Computed values

HSE06 hybrid DFT predicts that orthorhombic Rb₂AuBi in Cmcm has a theoretical minimum direct band gap of 1.49 eV, a theoretical Eg (with SOC) of 1.41 eV and a theoretical spin-orbit-corrected direct band-gap energy of 1.52 eV.
HSE06 hybrid DFT predicts that cubic mercury(II) sulfide (HgS) in Pm3̄n has a theoretical minimum direct band gap of 0.68 eV, a theoretical Eg (with SOC) of 0.65 eV and a theoretical spin-orbit-corrected direct band-gap energy of 0.65 eV. When HgS (P3121) is measured, the band gap is 2.1 eV (red form). When HgS (P3221) is measured, the band gap is 2.0 eV.
r2SCAN meta-GGA predicts that monoclinic Li₂AgNpO₆ in C2/m (remark: Its Ag is formally divalent, but has no moment here. Opposed spins weren't tried, and may lie lower and have a far wider gap, so this state and its values may be false) has a theoretical minimum direct band gap of 0.72 eV and a theoretical Eg (with SOC) of 0.46 eV.
HSE06 hybrid DFT predicts that orthorhombic Tm₂CrS₄ in Pca2₁ (remark: 4f levels left out) has a theoretical minimum direct band gap of 1.15 eV.
HSE06 hybrid DFT gives Y6MnGe2S14 in P3 a theoretical minimum direct band gap of 2.72 eV.
HSE06 hybrid DFT gives C13H10N2O3 in P-1 a theoretical minimum direct band gap of 2.86 eV and a theoretical Eg (with SOC) of 2.76 eV.
r2SCAN+U predicts that MoO(PO4) in Pnma has a theoretical minimum direct band gap of 1.88 eV.
HSE06 hybrid DFT gives monoclinic CdGa₂I₂Br₂ in C2/m a theoretical minimum direct band gap of 2.84 eV, a theoretical Eg (with SOC) of 2.49 eV and a theoretical spin-orbit-corrected direct band-gap energy of 2.78 eV.